Simulation summary

CuNaO [I4/mmm] | SevenNet-0 (machine-learned potential) | V/N 15.5 Å³/atom; vs expt.: volume = 15.27 Å³/atom (diffraction)
zincblende GaAs [F-43m], +1.5% biaxial strain parallel to (001), zero out-of-plane strain | RPBE | theoretical band gap 0.00 eV; vs expt.: unstrained GaAs (zincblende, F-43m): band gap = 1.43 eV
ZrOs2 [P63/mmc], +1.2% biaxial strain in the (0001) plane | r²SCAN | theoretical band gap 0.00 eV; vs expt.: unstrained ZrOs2 (C14, P63/mmc): band gap = 0 eV (a metal, no gap)
Pt3Zn7 [Im-3m] | PW91 | DOS near EF (about ±0.4 eV) 0.352 states/eV per atom
GeScInTe4 [R3m] | rev-vdW-DF2 | DOS near EF (about ±0.2 eV) 0.349 states/eV per atom
GeC, 2D sheet, uniaxially strained by -0.8% along a shortest lattice vector | PBE+D3 | IP 4.45 eV
MoW2S4Se2, 2D sheet, ε_biax = +2% in plane | PBEsol | me* 0.35 m_0
AlInO3 [R32], -0.5% (0001) biaxial strain | revPBE+D3(BJ) | me* 0.27 m_0
SbBiSeTe2, 2D sheet | PBE (remark: doubtful) | electron affinity 4.48 eV
Al2SbAs [P-4m2] | LDA | lowest Γ-point phonon frequency excluding acoustic modes (imaginary reported as negative) 76.77 cm^-1
NiCuAgPt [Pmmm] | PBE | DOS near EF (about ±0.2 eV) 0.706 states/eV per atom | mean Fermi velocity ⟨vF⟩ 3.875 10⁵ m/s | electron spin polarization in an energy window around EF -19.17 %
PtIrReV [Pmm2] | PET-MAD-S 1.6 (machine-learned potential) | bulk modulus K 257 GPa